We ran N12 on Cu₃Se₂ (space group R32, #155) and found that its density of states within about 0.2 eV of the Fermi level is 0.759 states/eV per atom.

When ZnAl₂Se₄ (space group P4̄2m, #111) is calculated with PET-OMAD-S (machine-learned potential), the energy of formation is -0.79 eV per atom.

We ran PET-OMAD-S (machine-learned potential) on ordered Ge₀.₂Si₀.₈C (space group Imm2, #44) and found that its elastic Debye temperature is 980.0 K.

We ran mBEEF on Y₃InO (space group Pm3̄m, #221) and found that its density of states within about 0.2 eV of the Fermi level is 0.613 states/eV per atom.

We ran r2SCAN on Al3InS6 (space group Cm) (+2% biaxial strain in the (001) plane) and found that its energy relative to the unstrained cell is 4.851 meV/atom and its mean in-plane stress, positive in tension is 1.472 GPa.

When Nb3Mo2Co (space group P4/mmm) is calculated with HSE06, the lowest optical phonon at the zone centre (negative if imaginary) is 73.33 cm⁻¹.

We ran r2SCAN-L on CaIrAl4Si2 (space group P4/mmm) and found that its density of states within about 0.2 eV of the Fermi level is 0.193 states/eV per atom.

We ran HSE06 on MnP-type NiSi (space group Pnma) (-1% biaxial strain in the (100) plane) and found that its volume is 11.7 Å³ per atom. Experimentally, unstrained NiSi (Pnma) has a volume of 12.10 Å³/atom (diffraction).

We ran r2SCAN on ordered Cd₀.₅Zn₀.₅S₀.₇₅Te₀.₂₅ (space group R3m, #160) and found that its lowest optical phonon at the zone centre (negative if imaginary) is 22.85 cm⁻¹.

We ran HSE06 on Ta₂AgGa₅ (space group P4/mmm, #123) (at the lattice parameters of Ta₂AgAl₅) and found that its calculated band gap is 0.00 eV.

We ran r2SCAN+SOC on LaPtAs (space group Cmcm, #63) and found that its density of states within about 0.4 eV of the Fermi level is 0.319 states/eV per atom.

When TiRuIrAl (space group F-43m) is calculated with r2SCAN+rVV10, the hole mass (harmonic mean over directions) is 0.189 m_e.

When NbCo₄Ga (space group F4̄3m, #216) is calculated with r2SCAN, the energy of formation is 0.02 eV per atom.

We ran LDA on NbIO4F2 (space group P1) (remark: doubtful) and found that its mean electron mass is 0.99 electron masses.

We ran HSE06 on Bi2Ti4O11 (space group C2/m) (-2% biaxial strain in the (001) plane) and found that its calculated smallest direct gap is 4.035 eV, its energy relative to the unstrained cell is 8.946 meV/atom and its mean in-plane stress, positive in tension is -5.971 GPa.

We ran LDA on Cd3SSeTe (space group Cm) (remark: doubtful: it includes the strain energy of another functional's geometry) and found that its energy of formation is -0.48 eV per atom.